NaLiCu$_2$Se$_2$ (space group #99), uniaxial strain ε = +1.5% along [001] by PW91 => mean atomic volume 18 Å³ per atom
zinc-blende aluminium phosphide by GW (G0W0 from PBE) => calculated lowest direct band-gap energy E$_{dir}$ 4.046 eV [experiment: smallest direct gap 3.6 eV (298 K, at zone centre)]
Ge$_9$Si (space group #160), uniaxial strain ε = -2% along [11$\bar{2}$0] by Tersoff (force field) => total energy per atom referenced to zero strain 4.089 meV/atom, uniaxial stress (tension positive) -2.883 GPa
MoSTe, nanosheet by r²SCAN (remark: doubtful) => E$_{vac}$ − E$_{CBM}$ 3.5 eV
tin(II) selenide (SnSe), nanosheet by rSCAN (remark: doubtful) => E$_{vac}$ − E$_{VBM}$ 5.7 eV
Ca2CuB2O6 (space group R-3m), at 12 GPa by GGA-PBE => average DOS within approximately ±0.4 eV of the Fermi level 0.186 states/eV per atom, spin polarization near the Fermi level -81.65 %, largest on-site spin moment 0.676 μ_B
B2 ruthenium monoaluminide (space group #221), biaxially strained by -0.75% in the (111) plane by PET-MAD-S 1.6 (machine-learned potential) => total energy per atom referenced to zero strain 1.943 meV/atom, avg. in-plane stress (+ = tension) -3.152 GPa
Sc$_4$In$_3$YN$_8$ (space group #6), biaxially strained by +1.6% in the (001) plane by r²SCAN (remark: doubtful) => total energy per atom referenced to zero strain 8.036 meV/atom
PbGe$_9$ (space group #8) by GGA-PBE => mean atomic volume 26 Å³ per atom
ZrSiC$_2$ (space group #160) by DFT-LDA => mean atomic volume 13 Å³ per atom
HfAl (space group #187), uniaxial strain ε = +1% along [1$\bar{1}$00] by GGA-PBEsol => average DOS within approximately ±0.2 eV of the Fermi level 1.091 states/eV per atom, avg. Fermi velocity v$_F$ 3.750 10⁵ m/s, total energy per atom referenced to zero strain 0.353 meV/atom, uniaxial stress (tension positive) 0.700 GPa
ZrPtSe$_4$ (space group #13), biaxially strained by -0.5% in the (100) plane by HSE06@PBE => calculated band-gap energy 0.9 eV
Mg$_3$SeTe$_2$ (space group #44) by PET-MAD-S 1.6 (machine-learned potential) => mean atomic volume 31 Å³ per atom
ScInSi$_2$O$_7$ (space group #12) by MACE-MPA-0 (machine-learned potential) => formation energy per atom -2.9 eV/atom
Na$_2$CoSnO$_4$ (space group #12), biaxially strained by -2% in the (001) plane by r²SCAN => net spin moment 0.4 μ_B/atom
alpha-caesium antimony chloride (space group #150) by DFT-LDA => mean atomic volume 30 Å³ per atom [experiment: volume 33.68 Å³/atom (diffraction)]
Ge2SbAlTe5 (space group P3m1), at 1 GPa by r2SCAN+rVV10 => calculated band-gap energy 0.0 eV
Hf$_3$BC$_2$ (space group #139), under 4 GPa by GGA-PBE => volumetric change -1.793 %
GeSi$_3$O$_8$ (space group #12) by GGA-PBEsol => harmonic mean of the directional hole effective masses 1.242 m_e
MnP-type FeAs (space group Pnma), at 10 GPa by GGA-PBE => largest on-site spin moment 0.915 μ_B [experiment: FeAs (MnP type, Pnma) at ambient pressure: ordered moment 0.5 μB (for Fe, double-helical magnetic order)]
zinc(II) oxide (ZnO) (space group #123), biaxially strained by -1% in the (001) plane by LDA+U => total energy per atom referenced to zero strain 6.169 meV/atom, avg. in-plane stress (+ = tension) -6.241 GPa
Lu$_6$ZnInC$_2$ (space group #123), sheared by +0.75% between the [001] and [110] axes by GGA-PBEsol => calculated band-gap energy 0.0 eV
Sr$_4$PdO$_6$ (space group #167), using the Ca$_4$PdO$_6$ cell parameters by GGA-PBE => average nearest-neighbor distance 2.177 Å, average first-shell bond length around the Sr site 2.497 Å
Mo$_2$TeS$_3$ (space group #8) by optB88-vdW (remark: doubtful) => conduction-band effective mass 0.58 m_e